When InCu7O4 (C2/m) is calculated with GGA-PBEsol, the volume is 14 Å³ per atom.
When Ge3C (P63mc) is calculated with LDA, the volume is 17 Å³ per atom.
When SiAl2 (P-3m1) is calculated with GGA-PBEsol, the volume is 15 Å³ per atom.
When TaNbSi2 (R-3m) (at 20 GPa) is calculated with GGA-PBEsol, the volume is 15 Å³ per atom.
When Na2SnCSiO7 (P21/m) is calculated with SevenNet-0 (machine-learned potential), the volume is 14 Å³ per atom.
When Cs2Pb2Cl3Br3 (P-4m2) is calculated with MACE-MPA-0 (machine-learned potential), the volume is 41 Å³ per atom.
We ran GGA-PBE on Fe2AlB2 MAB phase (+0.8% biaxial strain in the (001) plane) and found that its volume is 9 Å³ per atom. In experiments on unstrained Fe2AlB2 (Cmmm), the volume is 9.28 Å³/atom (diffraction).
We ran WC on Pt2GaSb (Pmn21) (+2.4% biaxial strain in the (001) plane) and found that its volume is 18 Å³ per atom.